compound; symmetry; system; method; remark; result; measured
tetragonal Ti2HfSi2; I4/mmm; (110) plane strained biaxially by +2.4%; PET-OMat-S (machine-learned potential); -; "energy relative to the unstrained cell 15.30 meV/atom; mean in-plane stress, positive in tension 5.810 GPa"; -
trigonal AlGaIn2N4; P3m1; -; PBE; -; "shear modulus (Hill average) 70.53 GPa; Young's modulus (Hill average) 182.0 GPa; elastic constant C11 240.6 GPa; elastic constant C12 96.14 GPa; elastic constant C13 84.40 GPa"; -
Sn2SSe3; P-3m1; on the lattice of Mo2SSe3; PBE+D3(BJ); -; "mean distance to the nearest neighbour 2.681 Å; mean distance from the Sn site to its 6 nearest neighbours 2.797 Å"; -
tetragonal Mn3Ba2As2O2; I4/mmm; -; HSEsol; not the ground state; largest spin moment on one atom 3.516 μB; -
trigonal CoRu; P3m1; (0001) plane strained biaxially by -2%; PBEsol; -; volume 12 Å³ per atom; -
monoclinic PtHfS4; P2/m; uniaxially strained by +0.8% along [001]; rev-vdW-DF2; -; mean electron effective mass 0.42 electron masses; -
monoclinic Sn2ZnGeO4; Cm; under an applied pressure of 8 GPa; rev-vdW-DF2; -; volume 13 Å³ per atom; -
Ge2Au2Te5; P-3m1; on the lattice of Ge2Sb2Te5; rVV10; -; "mean distance to the nearest neighbour 2.966 Å; mean distance from the Au site to its 6 nearest neighbours 2.981 Å"; -
trigonal ZnMg2O3; P-3m1; uniaxially strained by -1.2% along [0001]; rigid-ion Morse (force field); -; volume 9 Å³ per atom; -
trigonal SnSeTe; P3m1; with the lattice vectors of PtSeTe; r²SCAN+rVV10; -; "density of states within about 0.2 eV of the Fermi level 0.363 states/eV per atom; mean Fermi velocity 9.209 10⁵ m/s"; -
monoclinic Ge2BiSbTeSe4; Cm; (100) plane strained biaxially by -3.6%; PBE; -; "lattice constant a 13.57 Å; lattice constant b 5.642 Å; lattice constant c 9.062 Å; density 5.989 g/cm³; mean distance to the nearest neighbour 2.670 Å; shortest distance from Ge to its first shell of neighbours 2.551 Å"; -
tetragonal VAlO4; I-4m2; (100) plane strained biaxially by +0.5%; PBEsol; doubtful; mean electron effective mass 0.43 electron masses; -
rhombohedral NaHF2; R-3m; uniaxially strained by -3.6% along [0001], zero transverse strain; PBEsol; -; static dielectric constant 4; -
EuPdAl4; Pmma; -; PBE+U; -; largest spin moment on one atom 6.720 μB; -
Al2PAs; R3m; +1% biaxial strain in the (0001) plane, other dimensions held; LDA; -; "energy relative to the unstrained cell 2.683 meV/atom; mean in-plane stress, positive in tension 1.963 GPa"; -
tetragonal InLiCs2I6; P4/mmm; -; MACE-MPA-0 (machine-learned potential); without LO-TO splitting; highest zone-center phonon frequency 166 cm⁻¹; -
triclinic H2ZnSO5; P-1; -; r2SCAN; -; calculated band gap 5.2 eV; -
tetragonal Zn2CdPSb; P4mm; -; PBE; -; density of states within about 0.2 eV of the Fermi level 0.365 states/eV per atom; -
orthorhombic WNb3S8; Imm2; -; PBE+D3(BJ); -; volume 18 Å³ per atom; -
cubic SnO; Fm-3m; -; PBEsol; -; volume 16 Å³ per atom; SnO (P4/nmm): volume = 17.46 Å³/atom (diffraction)
orthorhombic Al8Cu2Ni5Ir; Cmmm; (001) plane strained biaxially by -1%; r2SCAN; -; volume 12 Å³ per atom; -
ZrO2; P42/nmc; +1.2% biaxial strain in the (001) plane; SevenNet-l3i5 (machine-learned potential); -; "energy relative to the unstrained cell 5.531 meV/atom; mean in-plane stress, positive in tension 6.222 GPa"; -
monoclinic AlIn2P2As; Cm; uniaxially strained by -2% along [010]; PBEsol; -; "energy relative to the unstrained cell 2.948 meV/atom; uniaxial stress, positive in tension -1.929 GPa"; -
B2 AuZn; Pm-3m; -; r2SCAN; without LO-TO splitting; highest zone-center phonon frequency 136 cm⁻¹; -
rhombohedral AlMg; R-3m; -; MEAM (force field); without LO-TO splitting; highest zone-center phonon frequency 293 cm⁻¹; -
tetragonal TaYSe4; P-4m2; -; MACE-MPA-0 (machine-learned potential); doubtful; formation energy -0.9 eV per atom; -
orthorhombic SnVS4; Cmmm; under an applied pressure of 2 GPa; PBEsol; -; "lattice constant a 7.968 Å; lattice constant b 8.002 Å; lattice constant c 3.719 Å; density 4.172 g/cm³; mean distance to the nearest neighbour 2.361 Å; shortest distance from S to its first shell of neighbours 2.324 Å"; -
tetragonal SnSiO4; I41md; -; SevenNet-0+D3(BJ) (machine-learned potential); -; formation energy -2.1 eV per atom; -
CaMgCl4; -; 2D slab; TPSS; -; ionization potential 8.3 eV; -
SnGeO4; Cmmm; +1% biaxial strain in the (001) plane; PBEsol; -; volume 11 Å³ per atom; -
damiaoite (In2Pt); -; -; MACE-MPA-0 (machine-learned potential); -; bulk modulus 82 GPa; -
hexagonal GaInZn4O7; P63/mmc; -; PBE; -; "lattice constant a 3.325 Å; lattice constant c 33.30 Å; density 5.814 g/cm³; mean distance to the nearest neighbour 1.997 Å"; a = 3.285, c = 32.906 Å (single crystal, single-crystal XRD)